Task: estimate the HSE06 result for an intermetallic LaIr2Al2(100) slab [P4/nmm] (film 8.5 angstroms in thickness).
Answer: work function 3.95 eV

Q: What does EAM (force field) give for intermetallic Fe2PtCo4Ni2 [C2/m]?
A: The volume is 11.4 Å³ per atom.

Q: What does PET-OMat-S (machine-learned potential) give for a neutral Rh antisite on the Ir site (site 1 of 2) in intermetallic MoIr6Rh [P-6m2] (24-site supercell, all Δμ = 0 relative to the elemental phases)?
A: The formation energy is -0.03 eV.

Task: estimate the r2SCAN+SOC result for the (110) surface of Ir2AuZn3 [P4/mmm] (4.4 Å film).
Answer: work function 4.78 eV

Task: estimate the HISS result for intermetallic Co2NiCu2 [I4mm].
Answer: theoretical band gap 0.00 eV

Task: estimate the r²SCAN result for As on the Sc site in scandium carbide (Sc4C3) [I-43d] (on 1 of 16 sublattice sites).
Answer: substitution energy 2.74 eV

Task: estimate the TASK result for a PbB2Se4(100) slab [I422] (film 14.8 angstroms in thickness).
Answer: theoretical smallest direct gap 2.717 eV

Task: estimate the PET-MAD-S 1.6 (machine-learned potential) result for Ti2BiSb [P21].
Answer: shear modulus (Hill average) 44.78 GPa, Young's modulus (Hill average) 115.3 GPa, highest zone-centre vibration of the computed cell 228.5 cm⁻¹, energy of mixing from TiBi and TiSb in the P213 structure 11.72 meV/atom, Poisson's ratio (Hill average) 0.287 and longitudinal speed of sound in a polycrystal 4.198 km/s

Task: estimate the vdW-DF-C09 result for a (101)-oriented surface of niobium cobalt arsenide (Nb4CoAs) [P4/mcc] (film 5.9 angstroms in thickness).
Answer: density of states within about 0.2 eV of the Fermi level 0.960 states/eV per atom

Task: estimate the r²SCAN result for Al on the Si site in TiSiC2 [P3m1] (on 1 of 9 sublattice sites).
Answer: lattice constant a 3.247 Å, lattice constant c 5.145 Å, mean distance from the doped site to its 4 nearest neighbours 2.035 Å and change in volume per atom 0.669 %

Q: What does r²SCAN give for S on the O site (next to 2 Mg and 2 V) in magnesium vanadium oxide (MgV2O4) [Imma] (on 1 of 16 sublattice sites)?
A: The density of states within about 0.4 eV of the Fermi level is 0.233 states/eV per atom, the spin polarisation near the Fermi level is 99.99 %, the net spin moment of the cell is 16 μB and the largest spin moment on one atom is 1.788 μB.

Q: What does HSE12 give for a neutral Te vacancy (6-fold site) in a sheet of Bi2Sb2S3Te3 (20-atom cell)?
A: The electron affinity is 4.57 eV.

Task: estimate the PBEsol result for CsRbHCl [R3m].
Answer: elastic constant C33 20.73 GPa, elastic constant C44 10.13 GPa, Poisson's ratio (Hill average) 0.258, longitudinal speed of sound in a polycrystal 2.625 km/s, transverse speed of sound in a polycrystal 1.500 km/s and elastic Debye temperature 154.1 K

Q: What does r²SCAN give for W substituting for Mo in Y2Mo2O7 [Fd-3m] (1 in 8)?
A: The lattice constant a is 10.27 Å, the mean distance from the doped site to its 6 nearest neighbours is 1.974 Å and the change in volume per atom is 0.169 %.

Q: What does r2SCAN+D3(BJ)-ATM give for a (100)-oriented surface of rubidium iridium oxide (Rb4IrO4) [I4/m] (film 16.3 angstroms in thickness) (remark: not the ground state)?
A: The ionization energy is 1.30 eV.

Q: What does HSE12s give for platinum cobalt germanide (PtCoGe) [P3m1]?
A: The theoretical band gap is 0.00 eV.

Task: estimate the LDA result for Ge on the C site in Si2C [I41/amd] (on 1 of 10 sublattice sites).
Answer: substitution energy 0.65 eV

Q: What does HSE06 give for the (10-10) surface of KBiS2 [P-3m1] (14.0 Å film)?
A: The theoretical smallest direct gap is 2.414 eV.
In experiments on bulk KBiS2 (alloy, Fm-3m), the band gap is 1.23 eV (diffuse reflectance).

Task: estimate the PET-OMat-S (machine-learned potential) result for Mo4CoGaSe2S6 [R3m].
Answer: volume 18.1 Å³ per atom

Task: estimate the r²SCAN result for Li on the Sn site in intermetallic Ni3Sn [P63/mmc] (on 1 of 6 sublattice sites).
Answer: substitution energy 1.11 eV

Q: What does HSE06 give for substitutional Be in hexagonal-diamond Ge (2.78% Be-doped)?
A: The theoretical widest gap near the Fermi level is 0.311 eV and the theoretical gap between filled and empty levels is 0.000 eV.

Task: estimate the vdW-DF2 result for Se on the S site (site 1 of 3) in a sheet of In2Ga2S3Te3 (on 1 of 6 sublattice sites) (remark: doubtful: it includes the strain energy of another functional's geometry).
Answer: substitution energy 0.29 eV

Task: estimate the r2SCAN+SOC result for the (001) surface of La5RuTe4 [I4/m] (6.4 Å film).
Answer: work function 3.06 eV

Task: estimate the r²SCAN result for an intermetallic ScAu2AgGa2(11-20) slab [P-3m1] (film 4.4 angstroms in thickness).
Answer: density of states within about 0.2 eV of the Fermi level 0.572 states/eV per atom

Q: What does PBEsol give for a neutral As vacancy (site 2 of 3) in In2Ga4As5Sb [C2] (24-site supercell, all Δμ = 0 relative to the elemental phases) (remark: doubtful: it relaxed to a cell whose proportions differ from the given one's by over 8%)?
A: The formation energy is 2.45 eV.

Task: estimate the SOGGA result for N substituting for O (site 2 of 2) in TaV2MoO6 [P1] (1 in 18) (remark: doubtful).
Answer: net spin moment of the cell 8.001 μB and largest spin moment on one atom 1.975 μB

Task: estimate the HSE06 result for a BaGeP2(110) slab [I-42d] (film 15.2 angstroms in thickness).
Answer: ionization energy 4.18 eV

Task: estimate the r²SCAN result for Hg substituting for Cd in a sheet of CdI2 (1 in 16).
Answer: lattice constant a 4.303 Å, height between the outermost atoms 3.435 Å, mean distance from the doped site to its 6 nearest neighbours 3.043 Å and change in area per atom 0.119 %

Q: What does HISS give for a Pb5SSe3Te(010) slab [Cm] (film 4.3 angstroms in thickness)?
A: The theoretical band gap is 2.21 eV.

Task: estimate the EAM (force field) result for an intermetallic Ti5TaCo6(010) slab [Cmmm] (film 6.3 angstroms in thickness).
Answer: surface energy 1.62 J/m²

Q: What does rVV10 give for ZrSn2S4Se2 [C2/m]?
A: The lowest optical phonon at the zone centre (negative if imaginary) is 37.35 cm⁻¹.

Task: estimate the HSE06 result for the (11-20) surface of SrCaZn2Si2 [P-3m1] (10.5 Å film).
Answer: ionization energy 3.66 eV